Simulation summary

Within r2SCAN meta-GGA, Ag2HgSiS3Se [Cm] is found to have a lattice parameter along the a axis of 8.053 Å, a lattice constant b of 7.897 Å and a c of 7.033 Å. Within r2SCAN meta-GGA, Sc substituting for Zr (site 2 of 3) in HfZrC2 [P3m1] (1 in 9) is found to have a lattice parameter along the a axis of 3.304 Å, a c of 16.20 Å, an average distance from the dopant site to its 6 nearest neighbors of 2.362 Å and an atomic volume change ΔΩ/Ω0 of -0.172 %. Within r2SCAN meta-GGA, In substituting for Ga in Mg3Ru3Ga2B [P31m] (1 in 6) is found to have a lattice parameter along the a axis of 6.868 Å, a c of 3.114 Å, an average distance from the dopant site to its 9 nearest neighbors of 2.726 Å and an atomic volume change ΔΩ/Ω0 of 1.980 %. Ge substituting for B (site 1 of 4) in InAlB4N6 [P3m1] (8.33% Ge) was studied in r2SCAN meta-GGA, where its lattice parameter along the a axis equals 2.818 Å, its c equals 14.51 Å, its average nearest-neighbor distance at the doped site equals 1.760 Å and its atomic volume change ΔΩ/Ω0 equals 3.296 %. An Al atom occupying a Pb lattice site (Al_{Pb}) (site 2 of 3) in Pb4Hf3TiO12 [Pm] (12.5% Al) was studied in HSE06 hybrid DFT, where its lattice parameter along the a axis equals 4.123 Å, its lattice constant b equals 11.63 Å, its c equals 5.786 Å, its average distance from the dopant site to its 3 nearest neighbors equals 1.849 Å and its atomic volume change ΔΩ/Ω0 equals -0.921 %. In6AlPAs6 [Imm2] was studied in GGA-PBEsol, where its lattice parameter along the a axis equals 4.237 Å, its lattice constant b equals 29.75 Å and its c equals 5.981 Å. An O atom occupying a B lattice site (O_{B}) (9-fold site) in Ta3B4 [Immm] (1 in 20) was studied in r2SCAN meta-GGA, where its lattice parameter along the a axis equals 3.138 Å, its lattice constant b equals 3.260 Å, its c equals 14.22 Å, its average distance from the dopant site to its 2 nearest neighbors equals 2.082 Å and its atomic volume change ΔΩ/Ω0 equals 0.797 %. A Na atom occupying a Ca lattice site (Na_{Ca}) in Ca3AuSn3Ge2 [P31m] (1 in 9) was studied in r2SCAN meta-GGA, where its lattice parameter along the a axis equals 7.549 Å, its c equals 4.450 Å, its average distance from the dopant site to its 11 nearest neighbors equals 3.324 Å and its atomic volume change ΔΩ/Ω0 equals -0.608 %. Within r2SCAN meta-GGA, a Zn atom occupying a Cd lattice site (Zn_{Cd}) in Cd2GeAs4 [Pnma] (1 in 8) is found to have a lattice parameter along the a axis of 7.243 Å, a lattice constant b of 7.471 Å, a c of 12.62 Å, an average distance from the dopant site to its 4 nearest neighbors of 2.556 Å and an atomic volume change ΔΩ/Ω0 of -1.618 %. Within r2SCAN meta-GGA, Nb2Ni [I4/mcm] is found to have a lattice parameter along the a axis of 6.205 Å, a c of 4.855 Å, a calculated density of 8.689 g/cm³, a mean NN distance of 2.565 Å and a shortest nearest-neighbor distance of 2.427 Å. Within r2SCAN meta-GGA, Ti5GeSi2 [Fmmm] is found to have a lattice parameter along the a axis of 9.289 Å, a lattice constant b of 9.289 Å and a c of 11.49 Å. Within r2SCAN meta-GGA, a Te atom occupying an Al lattice site (Te_{Al}) (site 1 of 2) in rhombohedral aluminum carbide (1 in 16) is found to have a lattice parameter along the a axis of 3.392 Å, a c of 25.72 Å, an average distance from the dopant site to its 4 nearest neighbors of 2.252 Å and an atomic volume change ΔΩ/Ω0 of 4.789 %. CdGa6N2P5 [C2] (far pair) was studied in r2SCAN meta-GGA, where its lattice parameter along the a axis equals 5.196 Å, its lattice constant b equals 37.18 Å, its c equals 5.197 Å and its minimum distance between the two cadmium atoms equals 6.053 Å. As measured, Ag2ZnSiO4 (Pc) has a = 5.42 Å (powder X-ray diffraction, on the paper's own axes). Within HSE06 hybrid DFT, Ag2ZnSiO4 [Pc] is found to have a lattice parameter along the a axis of 5.469 Å, a lattice constant b of 5.533 Å and a c of 8.818 Å. Within r2SCAN meta-GGA, Y2TiPt3Al4 [P-4m2] is found to have a lattice parameter along the a axis of 4.116 Å and a c of 11.01 Å. Mo substituting for In in AgInTe2 [I-42d] (1 in 8) was studied in r2SCAN meta-GGA, where its lattice parameter along the a axis equals 6.499 Å, its c equals 12.77 Å, its average distance from the dopant site to its 4 nearest neighbors equals 2.635 Å and its atomic volume change ΔΩ/Ω0 equals -1.132 %. Within r2SCAN meta-GGA, a Mn atom occupying a Ni lattice site (Mn_{Ni}) in V6IrNi [Pm-3] (1 in 4) is found to have a lattice parameter along the a axis of 4.701 Å, an average distance from the dopant site to its 12 nearest neighbors of 2.600 Å and an atomic volume change ΔΩ/Ω0 of 0.060 %. A Sr atom occupying a Cs lattice site (Sr_{Cs}) in Cs2CaCd2Te4 [P-1] (1 in 8) was studied in r2SCAN meta-GGA, where its lattice parameter along the a axis equals 4.736 Å, its lattice constant b equals 8.798 Å, its c equals 9.011 Å, its average distance from the dopant site to its 10 nearest neighbors equals 3.912 Å and its atomic volume change ΔΩ/Ω0 equals -1.588 %. A Pb atom occupying a Ba lattice site (Pb_{Ba}) in Ba2Sc2O5 [Pbam] (1 in 8) was studied in r2SCAN meta-GGA, where its lattice parameter along the a axis equals 5.965 Å, its lattice constant b equals 11.76 Å, its c equals 3.997 Å, its average distance from the dopant site to its 8 nearest neighbors equals 2.840 Å and its atomic volume change ΔΩ/Ω0 equals -0.453 %. Experiment gives KNiAu3C6N6 (P312) a = 6.753, c = 7.752 Å (100 K, X-ray diffraction). KNiAu3C6N6 [P312] was studied in HSE06 hybrid DFT, where its lattice parameter along the a axis equals 7.168 Å and its c equals 7.455 Å. Within r2SCAN meta-GGA, TiVO3 [R-3] is found to have a lattice parameter along the a axis of 5.053 Å and a c of 13.96 Å. When Pb2MoO5 (C2/m) is measured, the density is 7.1 g/cm³ (single crystal). dilead molybdate (Pb2MoO5) [I4mm] was studied in r²SCAN+rVV10, where its lattice parameter along the a axis equals 5.773 Å, its c equals 8.576 Å, its calculated density equals 6.860 g/cm³, its mean NN distance equals 1.977 Å and its average distance from Pb to its 4 nearest neighbors equals 2.381 Å. Within HSE06 hybrid DFT, Sr substituting for Ba in scheelite-type BaMoO4 [I41/a] (25% Sr) is found to have a lattice parameter along the a axis of 5.577 Å, a c of 12.62 Å, an average distance from the dopant site to its 8 nearest neighbors of 2.694 Å and an atomic volume change ΔΩ/Ω0 of -3.037 %. Within GGA-PBEsol, a Zr atom occupying a Sc lattice site (Zr_{Sc}) (site 2 of 5) in Sc12FeAl3 [P4/mmm] (1 in 24) is found to have a lattice parameter along the a axis of 4.354 Å, a c of 17.30 Å, an average distance from the dopant site to its 12 nearest neighbors of 3.063 Å and an atomic volume change ΔΩ/Ω0 of -0.262 %. Within r2SCAN meta-GGA, an In atom occupying a Li lattice site (In_{Li}) in lithium niobite (LiNbO2) [P63/mmc] (1 in 8) is found to have a lattice parameter along the a axis of 2.930 Å, a c of 11.03 Å, an average distance from the dopant site to its 6 nearest neighbors of 2.406 Å and an atomic volume change ΔΩ/Ω0 of 7.605 %. Within r2SCAN meta-GGA, a S atom occupying a P lattice site (S_{P}) (site 3 of 4) in AlB3P4 [R3m] (1 in 16) is found to have a lattice parameter along the a axis of 3.326 Å, a c of 33.98 Å, an average nearest-neighbor distance at the doped site of 2.042 Å and an atomic volume change ΔΩ/Ω0 of -0.933 %. Within r2SCAN meta-GGA, BaCuSn [C2/m] is found to have a lattice parameter along the a axis of 13.39 Å, a lattice constant b of 4.413 Å, a c of 6.219 Å, a calculated density of 5.917 g/cm³, a mean NN distance of 2.780 Å and a β angle of the conventional unit cell of 102.5 °. Within r2SCAN meta-GGA, a Zr atom occupying a Hf lattice site (Zr_{Hf}) in Hf4Ir3Cu [I4/mmm] (12.5% Zr) is found to have a lattice parameter along the a axis of 4.647 Å, a c of 12.96 Å, an average distance from the dopant site to its 14 nearest neighbors of 3.044 Å and an atomic volume change ΔΩ/Ω0 of 0.401 %. A Zn atom occupying a Hg lattice site (Zn_{Hg}) in Hg2As3Br [C2/c] (1 in 12) was studied in r2SCAN meta-GGA, where its lattice parameter along the a axis equals 8.151 Å, its lattice constant b equals 9.365 Å, its c equals 8.218 Å, its average distance from the dopant site to its 2 nearest neighbors equals 2.494 Å and its atomic volume change ΔΩ/Ω0 equals -1.054 %. Co2FeAl [I4/mmm] was studied in r2SCAN meta-GGA, where its lattice parameter along the a axis equals 4.000 Å, its c equals 5.661 Å, its calculated density equals 7.357 g/cm³, its mean NN distance equals 2.450 Å and its average distance from Al to its 8 nearest neighbors equals 2.450 Å. Within r2SCAN meta-GGA, an Au atom occupying a Ti lattice site (Au_{Ti}) in gamma-CuTi-type TiAg (1 in 16) is found to have a lattice parameter along the a axis of 2.878 Å, a c of 8.270 Å, an average distance from the dopant site to its 12 nearest neighbors of 2.874 Å and an atomic volume change ΔΩ/Ω0 of -0.070 %. Within GGA-PBEsol, GdZnSn2 [P4/nmm] is found to have a lattice parameter along the a axis of 4.329 Å, a c of 9.674 Å, a calculated density of 8.427 g/cm³, a mean NN distance of 2.943 Å and a shortest nearest-neighbor distance of 2.794 Å.